Compound & Space group & System & Theory & Remark & Result & expt. \\
\hline
PbZn$_3$Te$_4$ & No. 215 & - & rev-vdW-DF2 & - & computed E$_{gap}$ 0.00 eV & - \\
Al$_2$SnSe & No. 122 & - & PET-OMat-S (machine-learned potential) & - & ΔH$_f$ -0.23 eV/atom & - \\
Ta$_2$Pb & No. 63 & - & MACE-MPA-0 (machine-learned potential) & - & bulk elastic modulus 185 GPa & - \\
CuHg2AlTe4 & I-4 & - & DFT (PBEsol) & - & ΔH$_f$ -0.22 eV/atom & - \\
KRhO$_2$ & No. 164 & - & HSE06 hybrid DFT & without LO-TO splitting & highest phonon wavenumber at q = 0 (without LO–TO splitting) 524 cm-1 & - \\
Ag$_3$Hg$_2$In$_3$Te$_8$ & No. 81 & - & DFT (PBEsol) & - & ΔH$_f$ -0.20 eV/atom & - \\
ZrTiSi$_2$O$_8$ & No. 71 & - & r2SCAN meta-GGA & - & ρ$_{calc}$ 4.612 g/cm³; ⟨d$_{NN}$⟩ 1.835 angstrom; cell parameter a 5.755 angstrom; unit cell dimension b 6.274 angstrom; c-axis lattice parameter 6.447 angstrom; mean distance d$_{avg}$ of the 6 nearest atoms from the Si site 1.823 angstrom & - \\
Ta$_2$AlCo$_5$ & No. 21 & - & EAM (force field) & - & softest optical mode frequency at q = 0 (negative if unstable) 71.38 cm-1 & - \\
PtAg$_2$Cu & No. 65 & - & r2SCAN meta-GGA & - & average volume per atom 15.4 Å³/atom & - \\
MgMnCr$_4$Se$_8$ & No. 216 & - & B3PW91 & - & computed E$_{gap}$ 1.64 eV & - \\
HgZn$_3$STe$_3$ & No. 160 & - & HISS & - & electron effective mass 0.13 m_0 & - \\
MgHfZn & No. 129 & - & r²SCAN+SOC & - & average volume per atom 19.1 Å³/atom & - \\
Al$_3$P$_2$Sb & No. 156 & uniaxial strain ∥ [11$\bar{2}$0]: -1.6% & PET-OMAD-S+D3(BJ) (machine-learned potential) & - & E(ε) − E(0) 1.507 meV per atom; σ$_{uniaxial}$ (tensile > 0) -1.314 GPa & - \\
Ti$_2$Rh & No. 139 & - & DFT (PBEsol) & - & average volume per atom 14.9 Å³/atom & - \\
Sc4GaN5 & R-3m & - & DFT (PBEsol) & - & softest optical mode frequency at q = 0 (negative if unstable) 100.7 cm-1 & - \\
EuScZn$_4$ & No. 47 & - & PET-OMat-S (machine-learned potential) & without LO-TO splitting & highest phonon wavenumber at q = 0 (without LO–TO splitting) 206 cm-1 & - \\
Ba$_2$SnF$_6$ & No. 71 & - & HSE06+BSE & - & binding energy E$_{bind}$ of the lowest momentum-direct exciton 1.389 eV; energy of the lowest optically active exciton 4.255 eV; RI at 589 nm (incl. excitons) 1.791 & - \\
Hg2SSe & I-42d & - & PET-OMAD-S (machine-learned potential) & without LO-TO splitting & highest phonon wavenumber at q = 0 (without LO–TO splitting) 259 cm-1 & - \\
γ-TeO$_2$ & No. 19 & +3% [010]/[001] shear strain & DFT-LDA & doubtful: it relaxed to a cell whose proportions differ from the given one's by over 8% & E(ε) − E(0) 2.293 meV per atom; τ$_{shear}$ 1.745 GPa & - \\
chalcopyrite CdGeAs$_2$ & - & - & PET-MAD-S 1.6 (machine-learned potential) & - & average volume per atom 25.3 Å³/atom & - \\
LiPtAl$_2$ & No. 225 & - & r²SCAN+rVV10 & - & average volume per atom 13.7 Å³/atom & volume 13.44 Å³/atom (diffraction) \\
Cs2LiRhBr6 & P-3m1 & - & DFT (PBEsol) & - & computed E$_{gap}$ 1.42 eV & - \\
AgCu & No. 166 & - & EAM (force field) & - & softest optical mode frequency at q = 0 (negative if unstable) 90.24 cm-1 & - \\
Ti$_2$Pt$_3$ & No. 12 & - & DFT (PBEsol) & - & bulk elastic modulus 225 GPa & - \\
PbSi$_2$CGe$_2$ & No. 8 & - & DFT (PBEsol) & doubtful: it relaxed to a cell whose proportions differ from the given one's by over 8% & computed E$_{gap}$ 0.00 eV & - \\
K$_2$ClBr & No. 166 & - & HSE06 hybrid DFT & - & average volume per atom 34.5 Å³/atom & - \\
LiBiTi$_2$O$_6$ & No. 99 & - & MACE-MPA-0+D3(BJ) (machine-learned potential) & doubtful: the cell is unstable against strain in DFT & C$_{11}$ 202.8 GPa; C$_{12}$ 15.90 GPa; C$_{13}$ 42.48 GPa; C$_{33}$ 47.27 GPa; C$_{44}$ -37.15 GPa & - \\
C54 TiSi2 & Fddd & -1.2% uniaxial strain along [100] & r2SCAN meta-GGA & - & mean density of states in a window of roughly ±0.2 eV centred on E$_F$ 0.346 states/eV per atom; E(ε) − E(0) 1.989 meV per atom; σ$_{uniaxial}$ (tensile > 0) -4.030 GPa & - \\
BaSr$_2$S$_3$ & No. 71 & - & HSE06 hybrid DFT & - & ρ$_{calc}$ 3.659 g/cm³; ⟨d$_{NN}$⟩ 2.941 angstrom; cell parameter a 4.269 angstrom; unit cell dimension b 5.825 angstrom; c-axis lattice parameter 14.92 angstrom; mean distance d$_{avg}$ of the 5 nearest atoms from the Sr site 2.905 angstrom & - \\
MoO$_2$ & No. 136 & with the lattice vectors of VO$_2$ & LAK & - & mean density of states in a window of roughly ±0.2 eV centred on E$_F$ 0.527 states/eV per atom & - \\
Sr$_2$SF$_2$ & No. 139 & - & HSE06+BSE & - & binding energy E$_{bind}$ of the lowest momentum-direct exciton 0.668 eV; energy of the lowest optically active exciton 4.072 eV; RI at 589 nm (incl. excitons) 2.070 & - \\
orthorhombic BeSiN2 & Pna21 & +1.6% biaxial strain in the (001) plane & HSE06 hybrid DFT & - & computed direct band gap 6.734 eV & - \\